{"compound": "ZrSnS4", "space_group": "P2/m", "system": "2D form, 3 layers", "method": "hybrid DFT (HSE06)", "ionization potential [eV]": 7.17}
{"compound": "rock-salt lithium hydride(001) slab", "system": "4.0 Å film", "method": "PBEsol+D3(BJ)", "remark": "doubtful: it includes the strain energy of another functional's geometry", "surface energy [J/m²]": 0.75}
{"compound": "GaTe", "space_group": "R3m", "system": "sheet, 1 layer", "method": "DFT (LDA)", "cleavage energy [J/m²]": 0.16}
{"compound": "t-lanthanum niobate(001) slab", "system": "11.5 Å film", "method": "DFT-PBEsol", "ionization potential [eV]": 6.90}
{"compound": "chalcopyrite CdGeAs2", "space_group": "I-42d", "system": "(110) surface, 8.4 Å film", "method": "DFT-PBEsol", "mean distance to the nearest neighbour [Å]": 2.460, "distance between the film's outermost nuclei [Å]": 7.295, "shortest distance between two atoms [Å]": 2.340}
{"compound": "ThCd3", "space_group": "P63/mmc", "method": "PET-MAD-S 1.6 (machine-learned potential)", "remark": "without LO-TO splitting", "highest zone-center phonon frequency [cm⁻¹]": 144}
{"compound": "calcite calcium carbonate", "method": "r2SCAN+rVV10", "mean electron effective mass [electron masses]": 1.80}
{"compound": "CIPSe (CuInP2Se6)", "space_group": "P-31c", "system": "2D form, 1 layer", "method": "PBE+D3", "electron affinity [eV]": 4.38}
{"compound": "ordered NbAs0.5P0.5(100) slab", "space_group": "Imm2", "system": "6.7 Å film", "method": "DFT (LDA)", "theoretical band gap [eV]": 0.00}
{"compound": "Sc2MnSe4", "space_group": "I41/amd", "system": "substitutional antimony on the manganese site (Sb_Mn), 1 in 4", "method": "DFT (r2SCAN)", "remark": "doubtful: the moment doesn't fit the electron count, so bands are partly filled on this k-mesh", "net spin moment of the cell [μB]": 15.13, "largest spin moment on one atom [μB]": 4.404}
{"compound": "WMoS4", "space_group": "Cm", "system": "sheet, 2 layers", "method": "r2SCAN+D3(BJ)", "mean distance to the nearest neighbour [Å]": 2.401, "height between the outermost atoms [Å]": 9.327, "mean spacing of the layers [Å]": 6.205}
{"compound": "β-mercury sulfide", "method": "hybrid DFT (HSE06)", "theoretical band gap [eV]": 0.46, "measured": "HgS (F-43m): optical gap = 0.54 eV (film, absorption edge from transmission and reflection)"}